Simulation summary

[r2SCAN] Sr3Zr2RuO9 (P-3m1): volume = 13 Å³ per atom
[PBE] MgHgZnTe3 (P3m1): hole mass (harmonic mean over directions) = 0.135 m_e, shear modulus (Hill average) = 13.86 GPa, Young's modulus (Hill average) = 37.00 GPa, elastic constant C11 = 60.89 GPa, elastic constant C12 = 28.63 GPa
[HSE06] CdCl2 (No. 166): calculated band gap = 4.6 eV [lab value: band gap = 6.4 eV (single crystal, near-normal-incidence reflectance)]
[HSE06@PBE] CdBrI (No. 156), nanosheet, 2 monolayers (remark: doubtful): electron affinity = 4.0 eV
[PBE] FePt2Ni(110) (No. 123), d_slab = 3.8 Å: work function = 5.2 eV
[r2SCAN+rVV10] HfTi2N3 (P2/m), C substituting for N (site 4 of 4), 1 in 12: substitution energy = 1.6 eV
[PBE] Ti9WGe6 (No. 38), Sb atom occupying a Ge lattice site (site 2 of 4), 1/12 substitution: substitution energy = 0.9 eV
[r2SCAN] M'-YTaO4, neutral Y-site vacancy, 24-atom supercell, referenced to the pure elements (remark: doubtful: it includes the strain energy of another functional's geometry): formation energy = 15.5 eV